Calculated properties

InAl2As3 [Imm2]; DFT (PBEsol); atomic volume 24.5 Å³ per atom
Ta3C2 [R-3c]; LDA (VWN); mean density of states in a window of roughly ±0.2 eV centred on EF 0.481 states/eV per atom
Ba2ScTaO6 [P4/mmm]; HSE06 hybrid DFT; calculated smallest valence-to-conduction band gap at the same k-point 4.503 eV [measured: Ba2ScTaO6 (Fm-3m): band gap = 4.66 eV (powder, diffuse reflectance)]
BaSrPb2Br8 [P-1]; rVV10; hole effective mass (harmonic mean over directions) 1.067 mₑ; Voigt–Reuss–Hill shear modulus 7.22 GPa; E_Hill 19.02 GPa; maximum phonon frequency at Γ (simulation cell) 153.4 cm⁻¹; E_mix (ref. SrPbBr4 and BaPbBr4, both C2/m) 1.619 meV per atom; Poisson's ratio (Hill) 0.317
trigonal Na3In3SeS5 [P31m], external pressure of 0.5 GPa; DFT (PBEsol); atomic volume 21.2 Å³ per atom
orthorhombic V3Co6ZnGa2 [Immm]; DFT (PBEsol); enthalpy of formation -0.29 eV/atom
tetragonal K3InBr4 [I4/mmm]; DFT (PBEsol); elastic modulus C13 5.65 GPa; elastic modulus C33 39.08 GPa; elastic modulus C44 4.16 GPa; Poisson's ratio (Hill) 0.303; vL (polycrystal) 2.871 km/s; polycrystalline shear wave velocity 1.525 km/s
rhombohedral Na5NCl2 [R-3m]; HSE06 hybrid DFT; calculated smallest valence-to-conduction band gap at the same k-point 0.544 eV
tetragonal ScTaO4 (scandium tantalate) [I-4m2]; SCAN+rVV10 (remark: doubtful); electron effective mass 0.50 mₑ
monoclinic OsRuFe2P8 [C2/m], uniaxial [001] strain of -1%; r2SCAN meta-GGA; strain-induced change in total energy 2.004 meV per atom; σ (uniaxial, tension positive) -4.753 GPa
trigonal Ca2Al2Se5 [P-3m1]; r²SCAN+D3(BJ); atomic volume 25.6 Å³ per atom
Ge2Si3 [R-3m]; DFT (PBEsol); lowest zone-centre optic mode frequency (negative when imaginary) 58.19 cm⁻¹; lattice thermal conductivity (κxx + κyy + κzz)/3 at 300 K 60.86 W m⁻¹ K⁻¹; κL (⊥ c, 300 K) 68.87 W m⁻¹ K⁻¹; average lattice thermal conductivity of the isotopically pure crystal at 300 K 71.34 W m⁻¹ K⁻¹